Computed values

crystal & symmetry & system & method & result & measured \\
\hline
AlCu intermetallic & R$\bar{3}$m, No. 166 & (10$\bar{1}$0) surface, t$_{film}$ = 6.4 Å & PET-OMat-S (machine-learned potential) & surface energy σ 1.05 J/m² & - \\
CaCu5-type lanthanum pentanickel & - & Y$_{La}$, 25% Y doping & WC & D(E) averaged from about 0.4 eV below to about 0.4 eV above E$_F$ 1.131 states/eV per atom; spin polarisation near the Fermi level -31.44 %; M$_{tot}$ per cell 5.71 Bohr magnetons; maximum site-projected spin moment 0.371 Bohr magnetons & - \\
TaMo$_2$ intermetallic & Cmcm, No. 63 & (001) surface, t$_{film}$ = 11.2 Å & EAM (force field) & surface energy σ 2.18 J/m² & - \\
HfGa$_2$ intermetallic & I4$_1$/amd, No. 141 & - & PET-OMAD-S (machine-learned potential) & volume 16.9 Å³ per atom & volume = 17.36 Å³/atom (diffraction) \\
beta-gallium nitride & - & V$_{Ga}$ (q = 0), 32-atom supercell & HSE06@PBE & computed widest gap in the density of states around E$_F$ 1.094 eV; computed HOMO-LUMO gap 0.922 eV; M$_{tot}$ per cell 3 Bohr magnetons; maximum site-projected spin moment 0.227 Bohr magnetons & undoped GaN (zincblende, F-43m): band gap = 3.23 eV (direct, modulated photoreflectance) \\
tungsten sulfoselenide (WSeS) & P$\bar{6}$m2, No. 187 & - & HSE06@PBE & computed widest gap in the density of states around E$_F$ 1.154 eV; computed HOMO-LUMO gap 1.154 eV & WSeS (P3m1): optical gap = 1.89 eV (film, 1 layer, 4 K, reflectance contrast and photoluminescence) \\
Sb$_4$SeTe$_5$ & - & V$_{Te}$ (q = 0) (site 1 of 3) in a sheet, 20-atom supercell & DFT (PBEsol) & thickness d from the bottommost to the topmost atom 7.271 Å; mean radial shift ⟨Δr⟩ of the defect's first neighbours (negative if inward) -0.082 Å; maximum displacement of a host atom from its unrelaxed position 0.351 Å & - \\
zinc-blende indium antimonide & - & - & PET-OMat-S (machine-learned potential) & volume 36.5 Å³ per atom & volume = 33.98 Å³/atom (diffraction) \\
phi-AgIn2 & I4/mcm & (101) surface, 8.7 Å film & DFT (PBEsol) & surface energy σ 0.63 J/m² & - \\
BaSr2Ti2SnO9 & P3m1 & - & rigid-ion Morse (force field) & volume 12.7 Å³ per atom & - \\
rutile tungsten dioxide & P4$_2$/mnm, No. 136 & N$_{O}$, 6.25% N doping & LAK & D(E) averaged from about 0.4 eV below to about 0.4 eV above E$_F$ 0.295 states/eV per atom & - \\
Ta$_2$GeSi$_3$(010) & Amm2, No. 38 & t$_{film}$ = 4.6 Å & DFT (PBEsol) & work function Φ 4.44 eV & - \\